First-principles data

KInC2O6 (space group R-3) | LDA | volume: 12.5 Å^3/atom
Hg2AsI2 (space group P-1), at 2 GPa | rVV10 | volume: 31.6 Å^3/atom
Ga2AlIn4P7 (space group Imm2) | PBEsol | volume: 23.0 Å^3/atom
Mg3PtPd2 (space group P4/mmm) | HISS | volume: 15.6 Å^3/atom
BeZn4S3Te2 (space group R3m), -2% biaxial strain in the (10-10) plane | PBEsol | volume: 21.1 Å^3/atom
ZrHfNbN3 (space group P3m1) | MACE-MPA-0 (machine-learned potential) | volume: 11.6 Å^3/atom
CdZn4S2Te3 (space group R3m), +1.6% biaxial strain in the (10-10) plane | r²SCAN+SOC | volume: 26.6 Å^3/atom
Pt3Cu (space group I4/mmm) | r2SCAN | volume: 14.5 Å^3/atom
TiRuAl4 (space group Cmmm) | r2SCAN | volume: 18.3 Å^3/atom
c-sodium thioantimonate | r²SCANh | volume: 22.8 Å^3/atom [measured: Na3SbS4 (P-421c): volume 23.39 Å³/atom (diffraction)]
β-hafnium nitride bromide (space group R-3m) | r²SCAN+rVV10 | volume: 18.2 Å^3/atom [measured: HfNBr (Pmmn): volume 21.12 Å³/atom (diffraction)]
InGa3NAs3 (space group Pm), +3% biaxial strain in the (010) plane | r2SCAN | volume: 21.5 Å^3/atom